First-principles data

At the GGA-PBE level, AlCu [P4/mmm] shows a density ρ of 5.560 g/cc, an average nearest-neighbor distance of 2.612 Å, a lattice parameter along the a axis of 2.859 Å, a length of lattice vector c of 3.309 Å and an average Cu-site bond length (12 nearest neighbors) of 2.694 Å. Experiment gives AlCu (body-centered orthorhombic) a density of 5.13 g/cm³.
According to HSE06@PBE, GeSi2N4 [Pm] has a computed band gap E_g of 5.0 eV.
At the DFT-LDA level, 1T-hafnium disulfide (-3.6% biaxial strain in the (0001) plane) shows a strain energy E_s of 32.99 meV per atom and an average in-plane stress (σ_xx + σ_yy)/2 (tensile > 0) of -7.390 GPa.
According to MACE-MPA-0 (machine-learned potential), an ultrathin sheet of Ge2PBr (-1% biaxial strain in its plane) has a minimum optical phonon frequency ω_min at the Γ point (imaginary modes negative) of -37.98 cm⁻¹.
According to r2SCAN+D3(BJ)+SOC, aluminum antimonide [Cmcm] (-1.5% uniaxial strain along [010]) has a V/N of 24 Å^3/atom. Experimentally, unstrained AlSb (F-43m) has a volume of 28.86 Å³/atom (diffraction).
According to PBE+D3(BJ), WMoS2Te2 [P3m1] (+3% biaxial strain in the (0001) plane) has a strain along the (0001) plane normal of -1.100 %.
At the MACE-MPA-0 (machine-learned potential) level, sodium lanthanum titanate [Amm2] (+1.8% shear strain between [010] and [001]) shows a strain energy E_s of 0.530 meV per atom and a tangential stress of 1.007 GPa.
At the PBE+D3 level, GaAlAsSb [R3m] shows a computed band gap E_g of 0.3 eV.
At the PET-MAD-S 1.6 (machine-learned potential) level, WMoC [R3m] shows a minimum optical phonon frequency ω_min at the Γ point (imaginary modes negative) of 118.9 cm⁻¹.
According to GGA-PBEsol, TiIrSi2 [P4/mmm] has a density of states within about 0.2 eV of the Fermi energy of 0.521 states/eV per atom and an average Fermi velocity of 4.270 10⁵ m/s.
At the GGA-PBEsol level, In4P3As [Cm] (remark: without LO-TO splitting) shows an ω_max(Γ) of 325 cm⁻¹.
According to r2SCAN meta-GGA, InGaNSb [Pmc21] (+2% uniaxial strain along [001], other dimensions held) has a density of states within about 0.2 eV of the Fermi energy of 0.102 states/eV per atom, a strain energy E_s of 4.200 meV per atom and an axial stress under uniaxial loading (tensile positive) of 3.115 GPa.